{"compound": "B19 AuTi", "system": "+0.75% uniaxial strain along [010]", "method": "TASK", "density of states within about 0.2 eV of the Fermi level [states/eV per atom]": 0.674, "mean Fermi velocity [10⁵ m/s]": 4.434, "spin polarisation near the Fermi level [%]": 1.91, "largest spin moment on one atom [μB]": 1.177, "measured": "unstrained AuTi (orthorhombic Pmma): ordered moment 0.15 μB (for Ti, neutron diffraction)"}
{"compound": "F2Hf2NbO8V", "space_group": "Cm, no. 8", "method": "HSE", "calculated band gap [eV]": 4.66}
{"compound": "Pb3MgS4", "space_group": "P4/mmm", "system": "+3% biaxial strain in the (001) plane", "method": "GGA-PBEsol", "remark": "doubtful: the gap is so narrow that the bands may be inverted", "electron effective mass [electron masses]": 0.15}
{"compound": "Ge2H12B2N2", "space_group": "P21/c", "system": "at 2 GPa", "method": "LAK", "hole mass (harmonic mean over directions) [m_e]": 1.359}
{"compound": "ordered Ba0.25Sr0.5Ca0.25Te", "space_group": "P2/m, no. 10", "method": "optB88-vdW", "remark": "doubtful: it includes the strain energy of another functional's geometry", "formation energy [eV per atom]": -1.82}
{"compound": "In3S4", "space_group": "Cmmm, no. 65", "system": "-3% uniaxial strain along [010]", "method": "GGA-PBEsol", "volume [Å³ per atom]": 22.0, "measured": "unstrained In3S4 (Fd-3m): volume 22.02 Å³/atom (diffraction)"}
{"compound": "Hf3ZrO8", "space_group": "I-42m", "system": "+2% biaxial strain in the (001) plane, other dimensions held", "method": "HSE06@PBE", "calculated smallest direct gap [eV]": 6.216}
{"compound": "Ga3NbTa4", "space_group": "I4/mmm, no. 139", "method": "GGA-PBEsol", "density of states within about 0.2 eV of the Fermi level [states/eV per atom]": 0.482}
{"compound": "anatase (titanium dioxide)", "system": "-1.5% uniaxial strain along [100]", "method": "optB88-vdW", "median energy of the optical transitions [eV]": 5.022, "energy relative to the unstrained cell [meV/atom]": 1.956, "uniaxial stress, positive in tension [GPa]": -3.523}
{"compound": "Se8SnTa2V", "space_group": "P3m1, no. 156", "method": "r²SCAN", "magnetic moment [μB per atom]": 0.10}
{"compound": "B6Sb", "space_group": "R-3m, no. 166", "system": "on the lattice of B6As", "method": "HSE06@PBE", "calculated band gap [eV]": 3.04}
{"compound": "Cd2MgTe3", "space_group": "Cc, no. 9", "system": "+0.5% uniaxial strain along [010]", "method": "LDA", "hole mass (harmonic mean over directions) [m_e]": 0.234}
{"compound": "C6Cl2N2S4", "space_group": "P21/c, no. 14", "system": "at 2 GPa", "method": "LDA", "electron effective mass [electron masses]": 1.21}
{"compound": "aluminum monoxide", "space_group": "Imm2, no. 44", "system": "-2% biaxial strain in the (010) plane", "method": "GGA-PBEsol", "calculated smallest direct gap [eV]": 2.232}
{"compound": "CoIr2PdSi2", "space_group": "P3m1, no. 156", "system": "-3% biaxial strain in the (0001) plane, other dimensions held", "method": "HSE", "remark": "doubtful", "energy relative to the unstrained cell [meV/atom]": 45.30, "mean in-plane stress, positive in tension [GPa]": -19.37}
{"compound": "Al2TlZr", "space_group": "P4/mmm, no. 123", "method": "HSE", "formation energy [eV per atom]": -0.20}
{"compound": "Hf2Ti2Cr3N7", "space_group": "R3m", "system": "at 12 GPa", "method": "MACE-MPA-0 (machine-learned potential)", "volume [Å³ per atom]": 9.2}
{"compound": "Cd2MgSSe2", "space_group": "Imm2, no. 44", "method": "HSE", "lattice constant a [Å]": 4.237, "lattice constant b [Å]": 4.250, "lattice constant c [Å]": 17.87, "density [g/cm³]": 4.532, "mean distance to the nearest neighbour [Å]": 2.565}
{"compound": "NbMnGaC", "space_group": "P-6m2", "method": "r²SCAN", "density of states within about 0.2 eV of the Fermi level [states/eV per atom]": 0.526, "spin polarisation near the Fermi level [%]": 11.59, "largest spin moment on one atom [μB]": 1.871}
{"compound": "Ca2Ag2MnNi7", "space_group": "Pm", "method": "MS-PBEl", "magnetic moment [μB per atom]": 0.56}
{"compound": "Ba3MgTa2O9", "space_group": "P-3m1", "system": "at 6 GPa", "method": "HSE", "volume [Å³ per atom]": 13.1, "measured": "Ba3MgTa2O9 (P-3m1) at ambient pressure: volume 13.65 Å³/atom (diffraction)"}
{"compound": "Al8Fe4La", "space_group": "I4/mmm, no. 139", "system": "at 5 GPa", "method": "GGA-PBEsol", "transverse speed of sound in a polycrystal [km/s]": 4.303, "elastic Debye temperature [K]": 586.3}
{"compound": "TaWS2Se2", "space_group": "R3m", "method": "r2SCAN+D3(BJ)", "calculated band gap [eV]": 0.00}
{"compound": "Ga2Mn2Sm", "space_group": "I4/mmm, no. 139", "method": "SevenNet-0 (machine-learned potential)", "remark": "not the ground state", "volume [Å³ per atom]": 17.9}